We ran HSE06@PBE on a two-dimensional structure of tellurium monoiodide (TeI) (isotropic in-plane strain of +0.75%) and found that its ionization potential is 5.86 eV.
When Mn2AuAl in Pmmm (+0.75% biaxial strain in the (001) plane) is calculated with DFT (PBEsol), the longest distance from Au to its first shell of neighbours is 2.823 Å and the strain normal to the (001) plane is -0.524 %.
When SrCaF4 in P4/mmm is calculated with PET-MAD-S 1.6 (machine-learned potential), the volume is 14.8 Å³/atom.
When indium gallium antimonide (In3GaSb4) in P-43m, cubic is calculated with DFT-LDA, the volume is 32.2 Å³/atom.
When tantalum tungsten carbide (Ta5WC6) in Cmmm, orthorhombic is calculated with DFT (PBE), the density of states within about 0.4 eV of the Fermi level is 0.348 states/eV per atom.
We ran MACE-MPA-0 (machine-learned potential) on PbTi2SnO6 in P4mm (remark: doubtful: it relaxed to a cell whose proportions differ from the given one's by over 8%) and found that its shear modulus (Hill average) is 37.89 GPa, its Young's modulus (Hill average) is 95.83 GPa, its elastic constant C11 is 191.8 GPa, its elastic constant C12 is 35.51 GPa, its elastic constant C13 is 34.86 GPa and its elastic constant C33 is 74.83 GPa.
When Al4B4Sb5As3 in P3m1, trigonal is calculated with MACE-MPA-0 (machine-learned potential), the shear modulus (Hill average) is 30.72 GPa, the Young's modulus (Hill average) is 80.95 GPa, the elastic constant C11 is 107.1 GPa, the elastic constant C12 is 49.78 GPa, the elastic constant C13 is 52.05 GPa and the elastic constant C33 is 152.2 GPa.
We ran CHGNet 0.3.0 (machine-learned potential) on the W-Pt compound WPt in Pmma, orthorhombic ((100) biaxial strain, ε = -1%) and found that its energy relative to the unstrained cell is 3.419 meV/atom and its mean in-plane stress, positive in tension is -3.444 GPa.
We ran r2SCAN meta-GGA on Zr6FeTe2 in P-62m (+1.5% shear strain between [0001] and [11-20]) and found that its density of states within about 0.2 eV of the Fermi level is 0.791 states/eV per atom, its energy relative to the unstrained cell is 1.183 meV/atom and its shear stress is 1.173 GPa.
When zinc-blende SiGe is calculated with DFT (PBE), the formation energy is 0.04 eV/atom.
We ran BLYP on lanthanum silver oxide (LaAgO2) in P63/mmc, hexagonal (at p = 20 GPa) and found that its theoretical smallest direct gap is 3.204 eV.
When Rb2SeBr6 in Fm-3m, cubic (same cell size and shape as K2SeBr6) is calculated with DFT (PBEsol), the mean distance to the nearest neighbour is 2.808 Å and the mean distance from the Rb site to its 12 nearest neighbours is 3.660 Å.
We ran DFT (PBEsol) on kesterite copper nickel tin sulfide ((001) biaxial strain, ε = -2.25%) and found that its density of states within about 0.2 eV of the Fermi level is 0.696 states/eV per atom, its largest spin moment on one atom is 0.004 μB, its energy relative to the unstrained cell is 4.238 meV/atom, its mean in-plane stress, positive in tension is -1.632 GPa and its spin polarisation near the Fermi level is -2.42 %.
When In2GaAlO6 in R3 (at 4 GPa) is calculated with RPBE, the electron effective mass is 0.24 m_e.
When La2SSe2 in P-6m2, hexagonal ((10-10) biaxial strain, ε = -1.2%) is calculated with PET-MAD-S 1.6+D3(BJ) (machine-learned potential), the lowest optical phonon at the zone centre (negative if imaginary) is -66.20 cm⁻¹.
When carbon (C) in R-3m, rhombohedral is calculated with rev-vdW-DF2, the volume is 9.0 Å³/atom. Experiment gives C (Fd-3m) a volume of 5.67 Å³/atom (323 K, diffraction).
When Ge5Si in Imm2 (-0.75% biaxial strain in the (001) plane) is calculated with GFN1-xTB (tight binding), the energy relative to the unstrained cell is 0.957 meV/atom and the mean in-plane stress, positive in tension is -0.854 GPa.
When molybdenum tungsten nitride (Mo2W3N5) in P-6m2, hexagonal is calculated with PET-OMat-S (machine-learned potential), the lowest optical phonon at the zone centre (negative if imaginary) is 50.27 cm⁻¹.
We ran DFT-LDA on Sr2HfTiO6 in Amm2 and found that its electron effective mass is 1.80 m_e.
We ran DFT (PBEsol) on zirconium vanadium nitride (ZrV2N3) in Immm, orthorhombic and found that its volume is 9.7 Å³/atom.
We ran PBE+D3(BJ) on vanadium rhenium sulfide (VReS4) in P-3m1, trigonal ((0001) biaxial strain, ε = +0.5%) and found that its strain normal to the (0001) plane is -0.285 %.
When titanium chromium aluminum carbide (TiCrAlC) in P3m1, trigonal (ordered, space group P3m1, 33% unlike pairs) is calculated with DFT (PBEsol), the volume is 12.1 Å³/atom.
When the Mo-Co-Al compound MoCo2Al in Fm-3m, cubic (uniaxial strain ∥ [001]: -1.5%) is calculated with r2SCAN meta-GGA, the magnetic moment is 0.74 μB/atom.
We ran DFT (PBEsol) on SnSi2O6 in C222, orthorhombic (remark: doubtful) and found that its hole mass (harmonic mean over directions) is 1.931 m_e.
When the Au-Ag-In-Sn compound Au3Ag2In2Sn2 in Imm2, orthorhombic ((100) biaxial strain, ε = -2.25%) is calculated with SevenNet-0 (machine-learned potential), the volume is 23.8 Å³/atom.
We ran PW91 on InAl2Sb2As in P3m1, trigonal and found that its volume is 30.2 Å³/atom.
When H2MnFeO4 in Pmc21 is calculated with WC, the density of states within about 0.4 eV of the Fermi level is 0.300 states/eV per atom, the spin polarisation near the Fermi level is -96.75 % and the largest spin moment on one atom is 3.709 μB.
When Si2CO6 in C222, orthorhombic (at p = 5 GPa) is calculated with MACE-MPA-0+D3(BJ) (machine-learned potential), the volume is 11.4 Å³/atom.
When SnSi3Ge4 in I-42m is calculated with r2SCAN meta-GGA, the volume is 22.9 Å³/atom.
We ran PET-MAD-S 1.6 (machine-learned potential) on the W-Mo-Pt-Ag compound W3Mo3PtAg in Pmmm, orthorhombic and found that its lowest optical phonon at the zone centre (negative if imaginary) is 93.20 cm⁻¹.
When hexagonal tungsten carbide in P-6m2, hexagonal (same cell size and shape as WN) is calculated with DFT (PBEsol) (remark: without LO-TO splitting), the highest zone-center phonon is 631 cm-1.
When barium platinum phosphide (BaPtP) in P213, cubic is calculated with DFT (PBEsol), the density is 8.693 g/cm³, the mean distance to the nearest neighbour is 2.612 Å, the lattice constant a is 6.524 Å and the mean distance from the P site to its 3 nearest neighbours is 2.353 Å. When it is measured, a = 6.533 Å (SrSi2-type derivative).